Computed values

Within DFT-PBEsol, Ba2HfPbO6 in No. 123 (remark: doubtful) is found to have a harmonic average of the effective mass of holes over crystal directions of 0.828 mₑ.
NiBrI in R3m was studied in vdW-DF-C09, where its net magnetic moment μ equals 0.0 μ_B/atom.
Within DFT-PBEsol, LiCu3O2 in No. 166 is found to have a wavenumber of the lowest-lying optical phonon at the Brillouin zone centre (negative if imaginary) of 67.57 cm^-1.
KNaI2 in R-3m was studied in PET-MAD-S 1.6 (machine-learned potential), where its Hill-averaged shear modulus G_H equals 8.62 GPa, its aggregate Young's modulus Y (VRH) equals 21.71 GPa, its c11 equals 24.56 GPa, its c12 equals 8.50 GPa, its c13 equals 10.94 GPa and its c33 equals 25.34 GPa.
brookite TiO2 in Pbca (+1.5% biaxial strain in the (100) plane) was studied in rigid-ion Morse (force field), where its wavenumber of the lowest-lying optical phonon at the Brillouin zone centre (negative if imaginary) equals 145.2 cm^-1.
Within MACE-MPA-0 (machine-learned potential), TaWRu in Amm2 is found to have a volume per atom of 16 Å3/atom.
Within DFT (r2SCAN), Hf3Co3Ge2Si in No. 174 (remark: doubtful: it includes the strain energy of another functional's geometry) is found to have a ΔH_f of -0.6 eV atom⁻¹.
potassium iodide (KI) in No. 225 was studied in DFT-PBEsol, where its mean electronic dielectric constant ε_∞ equals 2.949, its polarization-averaged long-wavelength refractive index equals 1.717 and its optical birefringence (extraordinary minus ordinary) equals 0.000. When it is measured, the electronic permittivity is 2.7 and the refractive index is 1.62 (at 10600 nm).
Ni9In3C in No. 123 was studied in DFT (LDA) (remark: doubtful: it includes the strain energy of another functional's geometry), where its ΔH_f equals -0.1 eV atom⁻¹.
Pb2TiCrO6 in No. 123 was studied in DFT (LDA), where its ΔH_f equals -2.2 eV atom⁻¹.
TaWSe4 in No. 164 was studied in PBE+D3(BJ), where its volume per atom equals 21 Å3/atom.
Within GFN1-xTB (tight binding), NbW3S3Se5 in No. 6 (biaxial ε_∥ = +2.4%, (001) plane) is found to have an electronic density of states near the Fermi level (within about 0.4 eV) of 0.297 states/eV per atom, an energy relative to the unstrained structure of 11.74 meV per atom and an average of the two in-plane principal stresses (tension taken as positive) of 4.136 GPa.
Within hybrid DFT (HSE06), SrSnS3 in No. 186 is found to have a computed E_gap of 1.1 eV.
Within MACE-MPA-0 (machine-learned potential), alpha-LiBi (uniaxial strain ε = +2.4% along [100]) is found to have a wavenumber of the lowest-lying optical phonon at the Brillouin zone centre (negative if imaginary) of 162.4 cm^-1.
Co3Cu in No. 187 was studied in DFT-PBE, where its net magnetic moment μ equals 1.2 μ_B/atom.
GaAlO3 in No. 8 was studied in SevenNet-l3i5 (machine-learned potential), where its ΔH_f equals -2.4 eV atom⁻¹.